SevenNet-0 (machine-learned potential) gives Ga2AlP2As (P3m1) a GH of 31.08 GPa, an isotropic Young's modulus in the Voigt–Reuss–Hill (VRH) scheme of 81.79 GPa, a c11 of 116.5 GPa, a c12 of 52.67 GPa, a c13 of 48.83 GPa and a c33 of 133.4 GPa.
DFT (PBEsol) predicts that Ge2SnN4 (R3m) has a GH of 125.1 GPa, an isotropic Young's modulus in the Voigt–Reuss–Hill (VRH) scheme of 312.0 GPa, a c11 of 399.4 GPa, a c12 of 125.1 GPa, a c13 of 92.40 GPa and a c33 of 430.8 GPa.
PET-OMat-S+D3(BJ) (machine-learned potential) predicts that antimony(III) telluride (Pnma) has a GH of 10.00 GPa, an isotropic Young's modulus in the Voigt–Reuss–Hill (VRH) scheme of 26.81 GPa and a Hill-averaged Poisson ratio of 0.341. Experimentally, Sb2Te3 (R-3m) has a shear modulus of 18 GPa (polycrystal, 300 K, resonant ultrasound) and a Young's modulus of 45 GPa (polycrystal, 300 K, resonant ultrasound).
PET-OMat-S+D3(BJ) (machine-learned potential) predicts that Bi2Sb4Te9 (C2/m) has a GH of 16.44 GPa, an isotropic Young's modulus in the Voigt–Reuss–Hill (VRH) scheme of 42.43 GPa and a Hill-averaged Poisson ratio of 0.290.
DFT (LDA) predicts that zinc-blende SiGe (F-43m) has a GH of 62.56 GPa, an isotropic Young's modulus in the Voigt–Reuss–Hill (VRH) scheme of 151.0 GPa, a c11 of 148.9 GPa, a c12 of 54.28 GPa and a c44 of 75.43 GPa.
MACE-MPA-0 (machine-learned potential) gives Cd4Hg4Te7Se (P3m1) a GH of 12.54 GPa, an isotropic Young's modulus in the Voigt–Reuss–Hill (VRH) scheme of 33.49 GPa, a c11 of 53.17 GPa, a c12 of 29.55 GPa, a c13 of 20.52 GPa and a c33 of 57.77 GPa.
SevenNet-l3i5 (machine-learned potential) predicts that ordered Sr0.375Ca0.625 (I4/mmm) has a GH of 6.27 GPa, an isotropic Young's modulus in the Voigt–Reuss–Hill (VRH) scheme of 16.35 GPa, a highest phonon frequency at q = 0 for the cell used in the calculation of 137.8 cm⁻¹, a mixing energy relative to Sr and Ca in the Fm-3m structure of 16.66 meV per atom, a Hill-averaged Poisson ratio of 0.304 and an isotropic aggregate VP of 3.299 km s⁻¹.
MACE-MPA-0 (machine-learned potential) predicts that TiBiAlRuO6 (R3) has a GH of 41.26 GPa, an isotropic Young's modulus in the Voigt–Reuss–Hill (VRH) scheme of 114.2 GPa, a c11 of 241.8 GPa, a c12 of 143.3 GPa, a c13 of 132.6 GPa and a c33 of 194.2 GPa.